Within PET-OMat-S (machine-learned potential), Ge$_2$N$_8$SiZr$_3$ (space group Pm) is found to have a V/N of 14.6 Å³/atom.

Ba$_3$Nb$_2$O$_9$Sn (space group P4/mmm) was studied in r²SCAN, where its V/N equals 13.9 Å³/atom.

Within rigid-ion Morse (force field), anatase O$_2$Ti (+2% uniaxial strain along [001]) is found to have a V/N of 11.5 Å³/atom. Experiment gives unstrained O2Ti (I41/amd) a volume of 12.01 Å³/atom (diffraction).

NaSrTa2O6 (space group Cmmm) (-2% biaxial strain in the (001) plane) was studied in LDA, where its V/N equals 11.9 Å³/atom.

Li$_4$Mn$_3$Nb$_3$O$_{16}$Te$_2$ (space group Cm) (+1.2% uniaxial strain along [010]) was studied in PBE (remark: not the ground state), where its V/N equals 12.6 Å³/atom.

In₃GaAlSb₅ (space group Cm) (+3% equibiaxial strain in (100)) was studied in PBE, where its V/N equals 35.2 Å³/atom.

Mo$_3$S$_8$W (space group Pmm2) was studied in GFN1-xTB (tight binding) (remark: doubtful: it relaxed to a cell whose proportions differ from the given one's by over 8%), where its V/N equals 17.6 Å³/atom.

Within PBE+D3(BJ), GaIn$_3$Se$_4$ (space group P3m1) (+0.5% biaxial strain in the (11-20) plane) is found to have a V/N of 28.4 Å³/atom.

B1 InN (started as rocksalt) was studied in PBE, where its V/N equals 13.0 Å³/atom. Experimentally, InN (P63mc) has a volume of 15.39 Å³/atom (diffraction).

Within rev-vdW-DF2, Mo$_2$SSe$_2$Te (space group P3m1) (P3m1 order with 27% unlike pairs) is found to have a V/N of 21.0 Å³/atom.

Within PBE+rVV10L, MoP$_2$Zr (space group Imm2) (+1.5% uniaxial strain along [001]) is found to have a V/N of 16.4 Å³/atom.

AlInN$_3$Y (space group I4mm) was studied in PET-OMAD-S (machine-learned potential), where its V/N equals 12.0 Å³/atom.

Within MEAM (force field), 3C-CSi (space group F$\bar{4}$3m) is found to have a V/N of 10.4 Å³/atom. In experiments on it, the volume is 10.35 Å³/atom (diffraction).

F$_3$Lu (space group P$\bar{3}$m1) (-3.6% uniaxial strain along [0001]) was studied in r²SCAN, where its V/N equals 13.5 Å³/atom.

Fe$_4$O$_5$ (space group Cmcm) was studied in LDA+U (remark: doubtful), where its V/N equals 9.7 Å³/atom. When Fe4O5 (Cmcm) is measured, the volume is 9.94 Å³/atom (diffraction).

Within PBE, AsMgNa (space group P4/nmm) (at 1 GPa) is found to have a V/N of 23.1 Å³/atom. In experiments on AsMgNa (P4/nmm) at ambient pressure, the volume is 23.26 Å³/atom (diffraction).

cubic CaO$_3$Sn was studied in r²SCAN, where its V/N equals 13.0 Å³/atom. Measurements on it find a volume of 12.28 Å³/atom (diffraction).

Within SCAN, NbMo (space group Cmmm) is found to have a V/N of 16.6 Å³/atom.

Within PBE, B$_2$CNi$_2$Y (space group I4/mmm) (-2% biaxial strain in the (001) plane) is found to have a V/N of 10.7 Å³/atom.

GaInNSb (space group Pmc2$_1$) (-2% uniaxial strain along [001]) was studied in PBEsol, where its V/N equals 20.9 Å³/atom.

Within PBEsol, As$_2$In$_4$PSb (space group P3m1) (P3m1 order with 20% unlike pairs) is found to have a V/N of 29.0 Å³/atom.

Co$_5$Fe$_9$Ni$_2$ (space group P4/mmm) (-2.4% uniaxial strain along [100]) was studied in PET-OMat-S (machine-learned potential), where its V/N equals 11.5 Å³/atom.

Within PBE+U, K$_2$Ni$_2$O$_7$Sb$_2$ (space group P$\bar{3}$m1) is found to have a V/N of 18.7 Å³/atom.

Within PBE, O$_6$Pb$_2$RuSn (space group P4/mmm) is found to have a V/N of 13.4 Å³/atom.

Within AM05, BaBiHfNaO$_6$ (space group F$\bar{4}$3m) is found to have a V/N of 14.2 Å³/atom.

Ge$_2$S$_6$Sb$_2$Sn (space group R3m) was studied in rev-vdW-DF2, where its V/N equals 23.3 Å³/atom.

Within MACE-MPA-0 (machine-learned potential), Si$_4$VW (space group C2/m) (+1% biaxial strain in the (001) plane) is found to have a V/N of 13.3 Å³/atom.

AuAlZr2O6 (space group Pmm2) was studied in SevenNet-0 (machine-learned potential), where its V/N equals 15.1 Å³/atom.

Co$_2$Cs$_2$O$_3$ (space group Pnma) was studied in PBE+U, where its V/N equals 23.1 Å³/atom.

Within SevenNet-l3i5 (machine-learned potential), CoFe$_2$Mn$_2$ (space group Cm) (+1.2% biaxial strain in the (001) plane) is found to have a V/N of 11.0 Å³/atom.

Within SevenNet-l3i5 (machine-learned potential), CIn$_2$O (space group P3m1) is found to have a V/N of 16.8 Å³/atom.

Within PET-OMat-S (machine-learned potential), epsilon-Fe is found to have a V/N of 10.2 Å³/atom. In the lab, Fe (Im-3m) shows a volume of 11.64 Å³/atom (10 K, diffraction).